HSE06 hybrid DFT run on monoclinic Ga2Si2O7 [C2/m, No. 12] finished: magnetic moment = 0.0 μB per atom
Boltzmann equation in r2SCAN run on PtSe [P42/mmc] finished: share of the lattice thermal conductivity that is tunnelling between modes at 300 K by the Boltzmann equation in r2SCAN = 0.20 %, ratio of the best direction's lattice thermal conductivity to the worst's at 300 K by the Boltzmann equation in r2SCAN = 1.15, lattice thermal conductivity in its worst direction at 300 K by the Boltzmann equation in r2SCAN = 34.49 W/(m K), mean width of the phonons, as a share of their frequency, in r2SCAN at 300 K = 0.3 %, mean lattice thermal conductivity in r2SCAN at 300 K = 37.91 W/(m K)
r2SCAN meta-GGA run on tetragonal Y4ThN5 [I4/mmm, No. 139], (112) surface finished: work function = 1.8 eV
r2SCAN meta-GGA run on tetragonal Y2Sc2Ge2O [I4/mmm, No. 139] finished: shear modulus = 64 GPa, Young's modulus = 158 GPa
MPB, on r2SCAN with the gap of HSE06 run on BiTaO4 [P-1] finished: least pitch of two waveguides at 633 nm = 804 nm
r2SCAN meta-GGA run on tetragonal Li2CoGa8 [P4/mmm, No. 123], (102) surface, no spin finished: surface energy = 0.8 J/m²
r2SCAN meta-GGA run on orthorhombic LiCoSbO4 [Imma, No. 74] finished: free path beyond which half of the heat is carried at 300 K by the Boltzmann equation in r2SCAN = 53.2 nm, share of the heat-carrying phonons' scattering that is by four-phonon collisions at 300 K by the Boltzmann equation in r2SCAN = 3.9 %
r2SCAN meta-GGA run on tetragonal Cr5B3 [I4/mcm, No. 140] finished: volume = 9 Å³ per atom; vs experiment: volume 9.91 Å³/atom (diffraction)
r2SCAN+rVV10 run on PbAlIO6 [P312] finished: magnetic moment = 0.0 μB per atom
r2SCAN, with a whole hole run on monoclinic HfTeO5 [C2/c, No. 15], element: O, hole: whole finished: first inflection of the O K edge with a whole hole = 530.6 eV, first peak of the O K edge with a whole hole = 531.3 eV, cross-section at the first peak of the O K edge with a whole hole = 0.506 Mb, tallest peak of the O K edge with a whole hole = 537.3 eV
a symmetry test for piezoelectricity run on wolframite-type manganese molybdate finished: largest harvesting figure e31,f²/ε = 0.0 GPa, hydrostatic piezoelectric coefficient = 0.0 pC/N, largest piezoelectric shear coefficient = 0.0 pC/N, largest coupling of a shear thickness vibration = 0.0 %
r2SCAN meta-GGA run on Sc2MgN [P63/mmc] finished: largest atomic moment = 0.18 μB, magnetisation = 0.00 T, size of the spin polarisation at Fermi level = 0.00 %, lead of parallel spins over the best other order = -4 meV per magnetic atom
HSE06 hybrid DFT run on Cs4P2Se9 [C2/c] finished: calculated least direct gap = 2.44 eV
r2SCAN meta-GGA run on Pr3Be4Si4 [Immm] (remark: 4f moments left out) finished: magnetic moment = 0.0 μB per atom
r2SCAN+rVV10 run on β-tin monoselenide [Cmcm, No. 63] finished: magnetic moment = 0.0 μB per atom
rev-vdW-DF2 run on rhombohedral Bi2GeTe4 [R-3m, No. 166] finished: volume = 33 Å³ per atom; vs experiment: volume 29.61 Å³/atom (diffraction)